At the r2SCAN level, beta-NaFeO2-type zinc germanium nitride (nonmagnetic calculation) shows a cell volume per atom of 11 Å³/atom. Measurements on ZnGeN2 (Pna21) find a volume of 11.40 Å³/atom (diffraction). According to r2SCAN, Ca<sub>2</sub>Ni<sub>4</sub>Ge<sub>3</sub>P (space group P4mm) has a heat of formation of -0.7 eV per atom. At the r2SCAN level, the (001) surface plane of NiPdGe (space group Pnma) (nonmagnetic calculation) shows a surface energy γ of 1.6 J/m². According to the study of a defect (r²SCAN+rVV10, against HSE06's band edges, with one trapped carrier's self-interaction removed), the point defect Ag<sub>Zn</sub> in ordered Mg<sub>0.2</sub>Zn<sub>0.8</sub>Te (space group P3m1) has a formation energy of the defect with the Fermi level at mid-gap, under growth conditions that favour it of 0.05 eV. At the r2SCAN level, ErTa<sub>2</sub>N<sub>4</sub> (space group Pnma) shows a mass per unit volume of 12.02 g cm⁻³, an energy relative to the most stable decomposition products of 79 meV/atom and a N(E<sub>F</sub>) of 0.27 per eV per atom. According to r2SCAN, the (0001) surface plane of Ta<sub>4</sub>Nb<sub>2</sub>Fe<sub>7</sub> (space group R-3m) has a *COOH adsorption energy ΔE from r2SCAN of -2.95 eV, a *HCOO adsorption energy ΔE from r2SCAN of -3.75 eV and an E<sub>ads</sub>(COOH) − E<sub>ads</sub>(HCOO) (r2SCAN) of 0.798 eV. At the r2SCAN level, K<sub>2</sub>CuAsSe<sub>4</sub> (space group Fddd) shows a net spin moment of 0.0 Bohr magnetons per atom. At the r2SCAN level, titanium(III) oxyfluoride (TiOF) (space group P4/mmm) (remark: the magnetic order is undecided) shows a largest local moment of 0.22 μB, a magnetization of 0.00 T, a magnitude of the spin polarization at the Fermi level of 0.00 % and a magnetic energy difference ΔE = E<sub>other</sub> − E<sub>FM</sub> (lowest-energy other order) of -2 meV per magnetic atom.